According to hybrid DFT (HSE06), RaV₂O₆ (space group #62) has a computed band gap of 4.38 eV. According to DD-r2SCANH with spin-orbit coupling, orthorhombic LaLuO₃ has a computed band gap of 7.23 eV. In the lab, it shows an optical gap of 5.6 eV (perovskite). At the hybrid DFT (HSE06) level, BaZn(CO₃)₂ (space group #148) shows a computed band gap of 5.86 eV. According to DFT (r2SCAN), OsGa₃ (space group #136) (no spin) has a computed band gap of 0.89 eV. According to DD-r2SCANH with spin-orbit coupling, Zn₂TaN₃ (space group #36) has a computed band gap of 3.74 eV. In experiments on Zn2TaN3 (alloy, P63mc), the band gap is 2.4 eV (film, UV-Vis absorption). At the DD-r2SCANH level, rock-salt MgS shows a computed band gap of 4.70 eV. According to DD-r2SCANH with spin-orbit coupling, Bi₂SnS₄ (space group #166) has a computed band gap of 0.63 eV. In experiments on Bi2SnS4 (hexagonal), the band gap is 0.54 eV. At the hybrid DFT (HSE06) level, MgH2Se2O8 (space group P21/c) shows a computed band gap of 5.79 eV. At the hybrid DFT (HSE06) level, Cs2Te (space group Pnma) shows a computed band gap of 2.65 eV. In experiments on Cs2Te (Pnma), the band gap is 3.3 eV. At the hybrid DFT (HSE06) level, Zn2SiO4 (space group Pbca) shows a computed band gap of 4.65 eV. Experimentally, Zn2SiO4 (willemite, R-3) has a band gap of 5.4 eV. According to hybrid DFT (HSE06), Al4GeC4 (space group P63mc) has a computed band gap of 1.62 eV. At the r2SCAN+rVV10 level, ZrNbB₂ (space group #38) shows a computed band gap of 0.00 eV. According to hybrid DFT (HSE06), BaSiF₆ (space group #166) has a computed band gap of 10.04 eV. At the HSEsol level, Sr₁₆V₇MoO₃₂ (space group #12) shows a computed band gap of 1.11 eV. At the hybrid DFT (HSE06) level, In₃GeO₆ (space group #148) shows a computed band gap of 1.79 eV. According to r2SCANh, GaAl₁₅Si₈Se₈ (space group #5) has a computed band gap of 1.92 eV. According to G0W0 with spin-orbit coupling, GaNb(PO₄)₂(SO₄) (space group #9) has a computed band gap of 5.58 eV. At the DFT (r2SCAN) level, Ti₅Co (space group #63) shows a computed band gap of 0.00 eV. At the hybrid DFT (HSE06) level, Pr3Ga5O12 (space group Ia-3d) (remark: 4f levels left out) shows a computed band gap of 4.88 eV. At the hybrid DFT (HSE06) level, CaSnO₃ (space group #12) shows a computed band gap of 4.34 eV. As measured, CaSnO3 (orthorhombic perovskite, Pnma) has a band gap of 4.4 eV. At the hybrid DFT (HSE06) level, Li₂VO₃ (space group #12) shows a computed band gap of 2.95 eV. According to DD-r2SCANH with spin-orbit coupling, Cu₂InAlSeS₃ (space group #1) has a computed band gap of 1.98 eV. At the r2SCAN+rVV10 level, GeSeCl₂ (space group #52) shows a computed band gap of 2.72 eV. According to hybrid DFT (HSE06), TiO(SO₄) (space group #62) has a computed band gap of 3.72 eV. At the hybrid DFT (HSE06) level, Ba4TiP4 (space group P-43n) shows a computed band gap of 1.69 eV. According to DFT (r2SCAN), TiTa2Mo (space group F-43m) has a computed band gap of 0.00 eV. According to DD-RSH-CAM with spin-orbit coupling, Cd2ZnTe3 (space group Imm2) has a computed band gap of 1.80 eV. According to hybrid DFT (HSE06), CaAl₂Se₄ (space group #70) has a computed band gap of 3.84 eV. At the hybrid DFT (HSE06) level, BaYZn₃GaO₇ (space group #186) shows a computed band gap of 4.02 eV. At the HSE06+D3 level, Mo₈BrF₄₇ (space group #107) shows a computed band gap of 3.47 eV. At the hybrid DFT (HSE06) level, Y₂ZrO₅ (space group #63) shows a computed band gap of 5.85 eV. At the DFT (r2SCAN) level, Ta₄Nb₃Co₆ (space group #166) shows a computed band gap of 0.00 eV.